Compound & Symmetry & System & Functional & Remark & Calculated band gap [eV] & expt. \\
\hline
cotunnite-type MnF2 & Pnma & (001) surface, 3.4 Å film & r2SCAN+rVV10 & not the ground state & 3.0 & bulk MnF2 (phase not stated): band gap = 9.9 eV (polymorph uncertain) \\
Sc7Ga5Ge6O30 & P1 & - & HSE06 & - & 5.2 & - \\
tetragonal CdTe (cadmium(II) telluride) & P4$_2$/mnm & (0 0 1)-oriented surface, 11.5 Å film & HSE12+SOC & - & 2.2 & bulk CdTe (phase not stated): band gap = 1.44 eV (300 K, direct; zincblende and wurtzite not distinguished) \\
(1 0 0) tetragonal LaAg$_2$Al$_2$ surface & I4/mmm & 4.5 Å film & HSE06 & - & 0.0 & - \\
rhombohedral Sc$_2$IrNi$_3$ & R$\bar{3}$m & - & BLYP & - & 0.0 & - \\
FeCo4 & P-3m1 & - & HSE06 & - & 0.0 & - \\
(1 0 0) orthorhombic BaCaPb surface & Pnma & 8.8 Å film & HSE06 & doubtful: the cells may differ in a second way, such as a distortion that only some of them made, so their differences needn't come from the stated change & 0.0 & - \\
(11$\bar{2}$0) trigonal MgPbSnSe$_3$ surface & P3m1 & 4.1 Å film & HSEsol & - & 2.5 & - \\
rhombohedral SiBiTe$_3$ & R$\bar{3}$ & 2D form, 1 layer & HSE06+D3 & - & 2.0 & bulk SiBiTe3 (R-3): band gap = 0.25 eV (infrared absorption edge) \\
Ba4AgGe & C2/c & (001) surface, 12.3 Å film & HISS & - & 0.0 & - \\
CaPtCuGa2 & I-4m2 & (100) surface, 8.2 Å film & vdW-DF-cx & - & 0.0 & - \\
W6Mo3Cr3C2N10 & Cm & - & r2SCAN & - & 0.0 & - \\
Y2RhSi2 & - & (100) film, about 13 Å thick (on the ordered crystal's own axes), with Lu for the outermost Y & N12 & - & 0.0 & - \\
(11$\bar{2}$0) rhombohedral YPt$_2$Al surface & R$\bar{3}$m & 4.3 Å film & HSE06 & - & 0.0 & - \\
(0 1 0) monoclinic ordered Si$_{0.5}$Ge$_{0.5}$ surface & Cm & 7.9 Å film, hydrogen-capped & PBEsol & - & 1.1 & Si0.5Ge0.5 (alloy, amorphous): optical gap = 1.43 eV (film, hydrogenated a-Si,Ge:H, about 50 at.% Ge, magnetron sputtered, Tauc plot) \\
tetragonal CoNi$_2$Zn & I4/mmm & - & HSE12 & - & 0.0 & - \\
NbV$_2$Ga$_2$ & - & film, in (001) orientation,, about 10 Å thick ({110} on the underlying tetragonal axes), with Ta for the outermost V & HSE12s & - & 0.0 & - \\
monoclinic ordered BaMnRhAs$_{1.5}$P$_{0.5}$ & C2 & - & r2SCAN & - & 0.0 & - \\
Pt$_2$Cu & - & film, in (0001) orientation,, about 13 Å thick, with Pd for the outermost Pt & HSE12s & - & 0.0 & - \\
(11$\bar{2}$0) rhombohedral Ag$_6$Al surface & R$\bar{3}$ & 7.6 Å film & PBEsol & - & 0.0 & - \\
tetragonal EuHCl (europium hydride chloride) & P4/nmm & - & vdW-DF2 & - & 0.4 & - \\
hexagonal Mg$_3$Y$_3$Ir$_2$Au & P$\bar{6}$2m & - & v2-sregTM & - & 0.0 & - \\
monoclinic ordered TaSe$_{1.75}$S$_{0.25}$ & Cm & - & HSE06+D3(BJ) & - & 0.0 & - \\
LiCNS & Pnma & - & N12-SX & - & 4.9 & - \\